Simulation summary

Rb2TlI3 [Immm], (001) in-plane biaxial strain of -0.75% / evGW0@r2SCAN / computed band gap Eg 5.64 eV
V3C2 [R-3c] / MACE-MPA-0 (machine-learned potential) / mean atomic volume 10.2 Å3/atom
CdAs2 [Pna21] / PET-OMAD-S (machine-learned potential) / formation energy -0.02 eV atom⁻¹ [lab value: CdAs2 (I4122): formation enthalpy -23.4 kJ/mol (emf of a molten-salt cell)]
Mg2HfTiO6 [R3] / r2SCAN / cell parameter a 5.165 Å / c lattice constant 13.96 Å / ρ 5.729 g/cm^3 / nearest-neighbor distance averaged over all atoms 1.964 Å / min. Hf–1NN distance 1.998 Å / largest Hf–ligand distance in the first coordination shell 2.193 Å
KLi2F3 [Immm] / r2SCAN+SOC (remark: doubtful) / harmonic average of the effective mass of holes over crystal directions 2.388 m_0
Pb3Se2Te [P21/m] / PBEsol (remark: without LO-TO splitting) / ω_max(Γ) 140 1/cm
Cs2H2FI3 [Fmm2] / evGW0@r2SCAN / computed band gap Eg 6.11 eV
CdSnAsSb [R3m], under uniaxial strain of +3% in the [0001] direction / rSCAN / mean atomic volume 32.4 Å3/atom
ZrWSn2Se3S5 [P1] / PET-MAD-S 1.6 (machine-learned potential) (remark: doubtful: the cells may differ in a second way, such as a distortion that only some of them made, so their differences needn't come from the stated change) / maximum phonon frequency at Γ (simulation cell) 355.0 1/cm
VGaRu2 [P4/mmm] / PBEsol / formation energy -0.39 eV atom⁻¹
SbScO3 [R3m] / HSE06 / computed band gap Eg 4.67 eV
Ti2Hg [I4/mmm] / r2SCAN+SOC / average DOS within approximately ±0.2 eV of the Fermi level 0.745 states/eV per atom / ⟨vF⟩ 2.640 10⁵ m/s
ordered Hf2In0.5Al0.5 [P-6m2] / HSE12 / mean atomic volume 20.9 Å3/atom
TiNbP2 [P-3m1] / HSE06 (remark: without LO-TO splitting) / ω_max(Γ) 400 1/cm
CaZrHf2O7 [C2], -1% biaxial strain in the (001) plane / r2SCAN (remark: without LO-TO splitting) / ω_max(Γ) 859 1/cm
ordered Sr0.75Ca0.25Te [Cmmm] / r2SCAN / computed band gap Eg 2.11 eV
LaScGe2 [Amm2] / TPSS / formation energy -0.80 eV atom⁻¹
Lu6WS12 [R-3] / HSE06 (remark: doubtful: it includes the strain energy of another functional's geometry) / formation energy -1.72 eV atom⁻¹
Sc4SiSeS2 [P2/m] / PBEsol / Debye temperature from elastic constants 485.9 K
Nb4TaTi3Si4 [C2/m] / PBEsol / bulk modulus 182 GPa
Zr3Si5 [P-62m] / vdW-DF-C09 / average DOS within approximately ±0.2 eV of the Fermi level 0.545 states/eV per atom
Mg2C3 [C2/m] / r2SCAN / lowest optical phonon frequency at Γ (imaginary shown as negative) 232.5 1/cm
ordered InSe0.75S0.25 [R3m], (0001) in-plane biaxial strain of +2% / r2SCAN+D3(BJ) / cell parameter a 4.065 Å / c lattice constant 49.35 Å / ρ 5.137 g/cm^3 / nearest-neighbor distance averaged over all atoms 2.632 Å / min. S–1NN distance 2.571 Å / largest S–ligand distance in the first coordination shell 2.571 Å
YNiGe2 [R-3m] / r2SCAN / computed band gap Eg 0.00 eV
CuAuAgIn [P42/mmc], lattice fixed to that of PdAuAgIn / r2SCAN+SOC / average DOS within approximately ±0.2 eV of the Fermi level 0.305 states/eV per atom
ordered Sn0.125Ge0.75Si0.125 [I-4], (001) in-plane biaxial strain of +2% / PBEsol (remark: without LO-TO splitting) / ω_max(Γ) 352 1/cm
ScIrGa2 [Cmcm], +3% uniaxial strain along [010], other dimensions held / PBEsol (remark: without LO-TO splitting) / ω_max(Γ) 231 1/cm
Hf6Se5S [P-62m] / PET-MAD-S 1.6 (machine-learned potential) / mean atomic volume 18.8 Å3/atom
ordered Ba0.5Ca0.5F [R-3m] / SevenNet-l3i5+D3(BJ) (machine-learned potential) / Hill-averaged shear modulus GH 6.43 GPa / Hill-averaged Young's modulus 18.13 GPa / C11 49.23 GPa / C12 38.13 GPa / C13 23.13 GPa / C33 43.09 GPa
NiAs-type NbS [P63/mmc] / r2SCAN+SOC / average DOS within approximately ±0.2 eV of the Fermi level 0.660 states/eV per atom / ⟨vF⟩ 5.419 10⁵ m/s
SnSe2 [R-3m] / BEEF-vdW (remark: without LO-TO splitting) / ω_max(Γ) 237 1/cm
Cd2Hg2Zn3Te7 [R3m] / HSE06 / formation energy -0.50 eV atom⁻¹